[PET-OMat-S (machine-learned potential)] Sc₅AlN₆ in Cmmm (remark: without LO-TO splitting): ω_max(Γ) = 627 cm^-1
[GGA-PBEsol] CsNa₂CuO₂ in I4/mmm (remark: without LO-TO splitting): ω_max(Γ) = 609 cm^-1
[optPBE-vdW] InSbS₄ in P2/m (remark: without LO-TO splitting): ω_max(Γ) = 321 cm^-1
[HSE12s] CuZnAs in P6₃mc (remark: without LO-TO splitting): ω_max(Γ) = 230 cm^-1
[PET-OMat-S+D3(BJ) (machine-learned potential)] K₂NaAg₃Sb₂ in R3̄m (remark: without LO-TO splitting): ω_max(Γ) = 201 cm^-1
[GAM] In₃AlAs₂Sb₂ in Pmm2, uniaxial [010] strain of +2% (remark: without LO-TO splitting): ω_max(Γ) = 294 cm^-1
[r²SCAN] KLuSe₂ in P3̄m1, +2% equibiaxial strain in (101̄0), other strain components zero (remark: without LO-TO splitting): ω_max(Γ) = 179 cm^-1
[GGA-PBEsol] CuAlS2 in P63/mmc, +2.4% uniaxial strain along [11-20], other dimensions held (remark: without LO-TO splitting): ω_max(Γ) = 486 cm^-1 [measured: unstrained CuAlS2 (I-42d): highest zone-centre phonon = 446 cm⁻¹ (single crystal, 300 K, Raman scattering)]
[PET-OMat-S (machine-learned potential)] VTaCN in P31m (remark: without LO-TO splitting): ω_max(Γ) = 752 cm^-1
[rev-vdW-DF2] PtPd₂Al in P4/mmm, lattice fixed to that of PtPd₂In (remark: without LO-TO splitting): ω_max(Γ) = 176 cm^-1
[r²SCAN] TaMo₂Mn in Immm (remark: without LO-TO splitting): ω_max(Γ) = 265 cm^-1
[r²SCAN] fluorite-type AuIn₂, uniaxial [111] strain of -1.6% (remark: without LO-TO splitting): ω_max(Γ) = 123 cm^-1
[GGA-PBEsol] W₃Te₄ in P6₃/m, +3% strain along the [11̄00] axis, no transverse cell relaxation (remark: without LO-TO splitting): ω_max(Γ) = 205 cm^-1
[PBEsol+D3(BJ)-ATM] MgTe in F-43m, +1% uniaxial strain along [001] (remark: without LO-TO splitting): ω_max(Γ) = 251 cm^-1 [measured: unstrained MgTe (phase not stated): zone-centre TO phonon = 235 cm⁻¹ (300 K, Raman spectroscopy)]
[r²SCAN] CdGa₄Sb₄S in R3m (remark: without LO-TO splitting): ω_max(Γ) = 329 cm^-1
[GGA-PBEsol] W₅TiN₆ in P3m1 (remark: without LO-TO splitting): ω_max(Γ) = 755 cm^-1
[LDA] ZrIn₃ in I4/mmm, +2.4% equibiaxial strain in (001), other strain components zero (remark: without LO-TO splitting): ω_max(Γ) = 167 cm^-1
[r²SCAN] TeO2 in Fdd2, +1% biaxial strain in the (001) plane (remark: without LO-TO splitting): ω_max(Γ) = 757 cm^-1 [measured: unstrained TeO2 (alpha-TeO2 tetragonal, P41212): highest zone-centre phonon = 784 cm⁻¹ (single crystal, polarized Raman)]
[HSE] NaLi₃B₂F₁₀ in C2/m, under biaxial strain of +1% in the (001) plane (remark: without LO-TO splitting): ω_max(Γ) = 1108 cm^-1
[BEEF-vdW] AuBeAs in P63mc (remark: without LO-TO splitting): ω_max(Γ) = 473 cm^-1
[GGA-PBEsol] SnGe₃S₂Se₂ in R3m, 3 GPa (remark: without LO-TO splitting): ω_max(Γ) = 258 cm^-1
[PET-OMat-S (machine-learned potential)] Mg₄NbO₅ in I4/m (remark: without LO-TO splitting): ω_max(Γ) = 549 cm^-1
[GGA-PBEsol] PdAgCu in P3m1 (remark: without LO-TO splitting): ω_max(Γ) = 229 cm^-1
[PET-OMat-S (machine-learned potential)] Ti₃RePd₂ in P4/mmm, lattice fixed to that of Ti₃ReNi₂ (remark: without LO-TO splitting): ω_max(Γ) = 347 cm^-1
[GGA-PBEsol] InMnSn in P4/nmm (remark: without LO-TO splitting): ω_max(Γ) = 210 cm^-1
[r²SCAN] ordered Sn₀.₁₂₅Ge₀.₂₅Si₀.₆₂₅ in Pmm2 (remark: without LO-TO splitting): ω_max(Γ) = 469 cm^-1
[rVV10] N in C2/c, at 4 GPa (remark: without LO-TO splitting): ω_max(Γ) = 2324 cm^-1 [measured: N2 (Pa-3) at ambient pressure: highest zone-centre phonon = 2328 cm⁻¹ (Raman)]
[PET-MAD-S 1.6 (machine-learned potential)] SrAu2Si2 in I4/mmm, on the lattice of LaAu2Si2 (remark: without LO-TO splitting): ω_max(Γ) = 388 cm^-1
[AM05] ordered ScAl₀.₅In₀.₅ in Fm3̄m (remark: without LO-TO splitting): ω_max(Γ) = 256 cm^-1
[AM05] Zn₂PbO₄ in Fd3̄m (remark: without LO-TO splitting): ω_max(Γ) = 593 cm^-1
[r²SCAN] Ti₂PdCu in P4/mmm, lattice fixed to that of Sc₂PdCu (remark: without LO-TO splitting): ω_max(Γ) = 185 cm^-1
[HSE] Ga2GeSe in I-42d, at 4 GPa (remark: without LO-TO splitting): ω_max(Γ) = 316 cm^-1